Computed values

Compound, Symmetry, Case, Method, Calculated Eg^dir [eV], lab value
N8Si5Sr2, Pmn2_1, structure from r2SCAN relaxation, G₀W₀@HSE06, 5.45, "optical gap = 4.4 eV (approximate, reflection spectrum)"
NH4Cl, P-43m, -, optB86b-vdW, 5.14, -
Cs3Cu2I5, Pnma, -, optB86b-vdW, 2.50, band gap = 3.8 eV (single crystal)
chalcopyrite CuFeS2, -, structure from r2SCAN relaxation, LC-ωPBE, 6.29, "CuFeS2 (I-42d): smallest direct gap = 0.76 eV (film, spectroscopic ellipsometry)"
MoO7TeZn2, P2_1, -, vdW-DF2, 3.28, -
Bi2CdS4, C2/m, -, DFT (PBEsol), 1.37, -
BiPS4, Ibca, on the r2SCAN+rVV10 structure, G₀W₀@HSE06, 2.66, -
ISSc, Pmmn, after r2SCAN+rVV10 structural relaxation, G₀W₀@r2SCAN, 3.48, -
K2PdSe10, Pbam, -, r2SCAN0, 2.65, -
alpha-Li3N, -, -, DFT-LDA, 1.56, -
Ba5Nb4O15, P-3m1, structure from r2SCAN relaxation, G₀W₀@PBE, 4.43, "smallest direct gap = 3.9 eV (powder, diffuse reflectance)"
Cs2HgSe2, Pbam, -, vdW-DF2, 1.43, "optical gap = 3.0 eV (at an unstated temperature, by diffuse reflectance, on a powder)"